Computed values

GFN1-xTB (tight binding) run on ZrSi3C4 (P3m1) finished: atomic volume = 12.6 A^3/atom
PET-MAD-S 1.6 (machine-learned potential) run on Ba5Cl2Br8 (P4/n) finished: lowest ω_opt(Γ) (< 0 if imaginary) = 38.15 cm-1
PBEsol run on GeBi2Sb2Te7 (P-3m1) finished: computed bandgap energy = 0.27 eV
LDA run on HfSi3O8 (R3m) finished: density ρ = 2.773 g/cc, average nearest-neighbor distance = 1.632 angstrom, lattice constant a = 5.410 angstrom, lattice constant c = 27.68 angstrom, average Hf-site bond length (4 nearest neighbors) = 1.891 angstrom
MACE-MPA-0 (machine-learned potential) run on TaTiRu2 (P4/mmm), under biaxial strain of -1.5% in the (100) plane finished: atomic volume = 15.0 A^3/atom
LDA run on SrAg2Sn2 (I4/mmm) finished: atomic volume = 23.9 A^3/atom [measured: volume = 25.58 Å³/atom (diffraction)]
PBE+SOC run on rock-salt NbC (Fm-3m) finished: DOS near EF (about ±0.2 eV) = 0.368 states/eV per atom, average Fermi velocity = 7.985 10⁵ m/s
PBE run on GaAlNP (R3m), under 5 GPa pressure finished: lattice constant a = 3.487 angstrom, lattice constant c = 17.36 angstrom, density ρ = 3.861 g/cc, average nearest-neighbor distance = 2.025 angstrom, shortest Ga nearest-neighbour distance = 2.094 angstrom, longest Ga bond length in the first coordination shell = 2.320 angstrom
AM05 run on Sn2Sc2Se5 (Cm) finished: formation energy from the elements = -1.06 eV per atom
LDA run on HfSSe (P-3m1), under 2 GPa pressure (remark: doubtful: the gap is so narrow that the bands may be crossed or inverted) finished: computed minimum direct band gap = 0.895 eV
PBE run on Hf2ZrNbO8 (Pmm2), +1.5% uniaxial strain along [100], other dimensions held (remark: doubtful) finished: DOS near EF (about ±0.4 eV) = 0.258 states/eV per atom
mBJ run on Ga2Cd3SnO8 (Cm) finished: conduction-band effective mass = 0.31 m0
r2SCAN run on Ba2IrO4 (I4/mmm), +3% strain applied along the [100] axis finished: atomic volume = 15.6 A^3/atom
PBEsol run on Ba2CaWO6 (I4/m), under biaxial strain of -3% in the (110) plane finished: computed minimum direct band gap = 2.981 eV [measured: unstrained Ba2CaWO6 (I4/m): band gap = 3.6 eV (powder, diffuse reflectance)]
PBE+rVV10L run on Ni3SnPbS2 (R-3m) finished: DOS near EF (about ±0.2 eV) = 0.525 states/eV per atom
HSE06@PBE run on Bi2O2Se (I4/mmm) finished: computed bandgap energy = 1.22 eV